Simulation summary

Calculations on zinc-blende SiGe in F-43m with DFT-HSE06 yield a calculated smallest direct gap of 2.498 eV.

Calculations on HfSnSSe3 in Cm with r2SCAN0+SOC yield a calculated band gap of 2.04 eV.

With GFN1-xTB (tight binding), we obtain for 2H-aluminium phosphide a volume of 21.5 Å³ per atom.

In the lab, unstrained AgCl (Fm-3m) shows a smallest direct gap of 5.15 eV. With DFT (LDA), we obtain for rock salt silver(I) chloride (+1.6% uniaxial strain along [111]) a calculated smallest direct gap of 2.736 eV.

Calculations on Ni9PtMn2 in P-3m1 with DFT-PBEsol yield a lowest optical phonon at the zone centre (negative if imaginary) of 102.5 cm⁻¹.

With rSCAN, we obtain for Si3Ge5 in R3m a calculated smallest direct gap of 0.840 eV.

Calculations on TiZr2 in I4/mmm with HSEsol yield a density of states within about 0.4 eV of the Fermi level of 1.263 states/eV per atom.

Experiment gives unstrained MoP (P-6m2) a volume of 14.35 Å³/atom (diffraction). With DFT (LDA), we obtain for MoP in P-6m2 (+1.5% biaxial strain in the (11-20) plane) a volume of 14.2 Å³ per atom.

Calculations on Zr2S3Se in P-3m1 with DFT-r2SCAN (remark: doubtful: it includes the strain energy of another functional's geometry) yield a formation energy of -1.76 eV per atom.

Calculations on In2Si in I4/mcm with rMS-RPBEl yield a density of states within about 0.2 eV of the Fermi level of 0.394 states/eV per atom.

With GAM, we obtain for TiNbGe2 in P2/m a formation energy of -0.40 eV per atom.

With AK13, we obtain for RbCN in Pmmn (remark: doubtful) a hole mass (harmonic mean over directions) of 5.388 m_e.

With DFT-HSE06, we obtain for WInScO6 in P-31c a calculated smallest direct gap of 4.277 eV.

Calculations on Ga2NiPtCa in I-4m2 with DFT-r2SCAN yield a resistivity times mean free path, ρλ (along c) of 13.56 10⁻¹⁶ Ω m².

Calculations on CaBiS2Cl in C2/m with EV93 yield a mean electronic relative permittivity of 5.190 and a long-wavelength refractive index (mean over directions) of 2.278.

Calculations on Cu3Co3La3Ca2Li in C2 with r2SCAN+rVV10 yield a volume of 21.2 Å³ per atom.

Calculations on ZnAuLaP2 in P3m1 (on the lattice of LaAuZnAs2) with DFT-PBEsol yield a calculated band gap of 0.00 eV.

With HISS+SOC, we obtain for AuRb3I2 in I4/mmm an electron effective mass of 0.58 electron masses.

Calculations on AlCaBa2 in P4/mmm with DFT-PBEsol yield a density of states within about 0.2 eV of the Fermi level of 0.910 states/eV per atom, a mean Fermi velocity of 2.936 10⁵ m/s, a shear modulus (Hill average) of 11.04 GPa, a Young's modulus (Hill average) of 26.93 GPa, an elastic constant C11 of 31.93 GPa and an elastic constant C12 of 10.55 GPa.

With DFT (LDA), we obtain for Cd2SeTe in P3m1 a volume of 30.5 Å³ per atom.

Calculations on Mg5SSe4 in Immm with DFT-r2SCAN yield a lattice constant a of 3.824 Å, a lattice constant b of 5.414 Å, a lattice constant c of 19.14 Å, a density of 3.935 g/cm³ and a mean distance to the nearest neighbour of 2.680 Å.

Calculations on Zn3PtCuMg in Amm2 with DFT-PBEsol yield a density of states within about 0.4 eV of the Fermi level of 0.352 states/eV per atom, a highest zone-centre vibration of the computed cell of 308.0 cm⁻¹ and an energy of mixing from MgPt2Zn3 and MgCu2Zn3 in the P6/mmm structure of -24.34 meV/atom.

With rVV10, we obtain for CaCu2Sn2 in C2/m a calculated band gap of 0.00 eV.

With DFT-HSE06, we obtain for Al5N2P2Sb in R3m (on the lattice of Ga5N2P2Sb) a calculated band gap of 0.00 eV.

Calculations on RbAsCl4 in C2 with DFT-PBEsol yield a calculated band gap of 3.01 eV.

With DFT-PBEsol, we obtain for YTiPt in P4/nmm a bulk modulus of 113 GPa.

Calculations on Ga2InSbAs2 in Imm2 with HSE12 yield a calculated band gap of 0.67 eV.

With MACE-MPA-0 (machine-learned potential), we obtain for Sc4GeSe2P in P2/m a formation energy of -1.45 eV per atom.

When ZnAg2SiO4 (Pc) is measured, the volume is 12.98 Å³/atom (diffraction). With DFT-PBEsol, we obtain for ZnAg2SiO4 in Pc a volume of 12.8 Å³ per atom.

Calculations on HfRhCuSn in F-43m with DFT-HSE06 yield a shear modulus (Hill average) of 34.57 GPa, a Young's modulus (Hill average) of 96.99 GPa, an elastic constant C11 of 177.5 GPa, an elastic constant C12 of 160.5 GPa, an elastic constant C44 of 79.14 GPa and a Poisson's ratio (Hill average) of 0.403.

As measured, GaP (sphalerite, F-43m) has a formation enthalpy of -24.8 kcal/mol, or -0.538 eV/atom (298 K, from cell with red phosphorus, emf). With DFT (LDA), we obtain for wurtzite GaP in P63mc a formation energy of -0.40 eV per atom.

In the lab, unstrained BeO (P63mc) shows a band gap of 10.59 eV (ground-state structure, not zinc-blende; at Γ). Calculations on beta-beryllia (+1% uniaxial strain along [001], other dimensions held) with r2SCAN0 yield a calculated band gap of 10.25 eV.